Calculated properties

## intermetallic Zr₂MoPd (space group #225)
OFR2 results
atomic volume: 18.0 Å^3/atom

## Ta4Nb (space group R-3m)
r²SCAN results
atomic volume: 18.0 Å^3/atom

## L10 MnPd (space group #123), -0.75% uniaxial strain along [110]
r²SCAN results
atomic volume: 15.0 Å^3/atom
experiment: unstrained MnPd (P4/mmm): volume = 14.84 Å³/atom (diffraction)

## ordered Sr₀.₅Ca₀.₅Ag₂ (space group #8)
DFT-LDA results
atomic volume: 22.4 Å^3/atom